Simulation summary

## SnAu5 (R32, #155), at 5 GPa
DFT (r2SCAN) results
unit-cell edge length a: 5.070 angstrom
cell length c: 14.36 angstrom
volumetric mass density: 17.20 g cm⁻³
mean NN distance: 2.902 angstrom
minimum distance from Au to its nearest neighbors: 2.893 angstrom
maximum distance from Au to its first-shell neighbors: 2.951 angstrom
expt.: SnAu5 (ζ', R32) at ambient pressure: density = 16300 kg/m³; SnAu5 (R32) at ambient pressure: a = 5.092, c = 14.333 Å (diffraction)

## Al3GaN2P2 (Pm, #6), [001] axis strained uniaxially by +1.5%
DFT (r2SCAN) results
unit-cell edge length a: 5.652 angstrom
b: 3.452 angstrom
cell length c: 6.147 angstrom
volumetric mass density: 3.332 g cm⁻³
mean NN distance: 2.036 angstrom
minimum distance from P to its nearest neighbors: 2.285 angstrom

## AlB5P5As (Pm), +1% uniaxial strain along [010]
DFT (r2SCAN) results
unit-cell edge length a: 5.831 angstrom
b: 3.356 angstrom
cell length c: 8.256 angstrom
volumetric mass density: 3.195 g cm⁻³
mean NN distance: 2.018 angstrom
minimum distance from P to its nearest neighbors: 1.966 angstrom

## CoYLa (Immm, #71), at 8 GPa
DFT (r2SCAN) results
unit-cell edge length a: 3.492 angstrom
b: 6.739 angstrom
cell length c: 11.49 angstrom
volumetric mass density: 7.041 g cm⁻³
mean NN distance: 2.587 angstrom
minimum distance from Co to its nearest neighbors: 2.497 angstrom

## Hf2SSe2Te (Pm, #6)
r²SCAN+D3(BJ) results
unit-cell edge length a: 6.441 angstrom
b: 3.775 angstrom
cell length c: 6.524 angstrom
volumetric mass density: 7.063 g cm⁻³
mean NN distance: 2.637 angstrom
mean separation ⟨d⟩ between hafnium and its 6 closest neighbors: 2.690 angstrom

## CaO2 (Immm, #71), at 2.5 GPa
DFT (r2SCAN) results
unit-cell edge length a: 3.984 angstrom
b: 4.142 angstrom
cell length c: 4.550 angstrom
volumetric mass density: 3.188 g cm⁻³
mean NN distance: 1.796 angstrom
minimum distance from Ca to its nearest neighbors: 2.391 angstrom
expt.: CaO2 (I4/mmm) at ambient pressure: density = 3.23 g/cm³

## Lu2Ac2Te5S (Cm, #8)
DFT (r2SCAN) results
unit-cell edge length a: 13.96 angstrom
b: 4.307 angstrom
cell length c: 10.98 angstrom
volumetric mass density: 7.418 g cm⁻³
mean NN distance: 2.998 angstrom
β (conventional cell): 91.72 °

## Ru6WNbSi4 (I4/mmm, #139), [001] axis strained uniaxially by -0.5%
DFT (PBEsol) results
unit-cell edge length a: 4.084 angstrom
cell length c: 18.88 angstrom
volumetric mass density: 10.50 g cm⁻³
mean NN distance: 2.520 angstrom
minimum distance from Nb to its nearest neighbors: 2.756 angstrom
maximum distance from Nb to its first-shell neighbors: 3.216 angstrom

## TaK3SeTe3 (R3m, #160), [1-100] axis strained uniaxially by +2.4%
hybrid DFT (HSE06) results
unit-cell edge length a: 12.45 angstrom
cell length c: 7.089 angstrom
volumetric mass density: 4.078 g cm⁻³
mean NN distance: 2.812 angstrom
minimum distance from K to its nearest neighbors: 3.270 angstrom
maximum distance from K to its first-shell neighbors: 3.701 angstrom

## GaAl2P2Sb (I-4m2), +2% biaxial strain in the (001) plane
DFT (r2SCAN) results
unit-cell edge length a: 4.107 angstrom
cell length c: 16.82 angstrom
volumetric mass density: 3.599 g cm⁻³
mean NN distance: 2.455 angstrom
minimum distance from P to its nearest neighbors: 2.421 angstrom
maximum distance from P to its first-shell neighbors: 2.430 angstrom

## CaMgO2 (R-3m, #166), (0001)-plane biaxial strain: -0.8%
DFT (r2SCAN) results
unit-cell edge length a: 3.161 angstrom
cell length c: 15.73 angstrom
volumetric mass density: 3.527 g cm⁻³
mean NN distance: 2.212 angstrom
minimum distance from O to its nearest neighbors: 2.174 angstrom
maximum distance from O to its first-shell neighbors: 2.325 angstrom

## In7As3Sb4 (R3m, #160)
DFT (r2SCAN) results
unit-cell edge length a: 4.503 angstrom
cell length c: 77.22 angstrom
volumetric mass density: 5.567 g cm⁻³
mean NN distance: 2.728 angstrom

## Si4C3Ge (I-42m, #121)
DFT (r2SCAN) results
unit-cell edge length a: 4.664 angstrom
cell length c: 9.226 angstrom
volumetric mass density: 3.657 g cm⁻³
mean NN distance: 1.967 angstrom
minimum distance from Ge to its nearest neighbors: 2.239 angstrom
maximum distance from Ge to its first-shell neighbors: 2.239 angstrom

## Cd3MgBa2Ge4 (C222, #21), (001)-plane biaxial strain: -0.5%
DFT (r2SCAN) results
unit-cell edge length a: 6.604 angstrom
b: 11.25 angstrom
cell length c: 6.672 angstrom
volumetric mass density: 6.209 g cm⁻³
mean NN distance: 2.847 angstrom
minimum distance from Mg to its nearest neighbors: 2.760 angstrom

## Cd3Zn2S3Se2 (R3m)
DFT (r2SCAN) results
unit-cell edge length a: 4.091 angstrom
cell length c: 50.28 angstrom
volumetric mass density: 4.936 g cm⁻³
mean NN distance: 2.440 angstrom

## PtS (P42/m, #84), (001)-plane biaxial strain: -0.75%
hybrid DFT (HSE06) results
unit-cell edge length a: 6.383 angstrom
cell length c: 6.639 angstrom
volumetric mass density: 11.15 g cm⁻³
mean NN distance: 2.314 angstrom
minimum distance from S to its nearest neighbors: 2.303 angstrom
maximum distance from S to its first-shell neighbors: 2.341 angstrom
expt.: unstrained PtS (P42/mmc): density = 10.25 g/cm³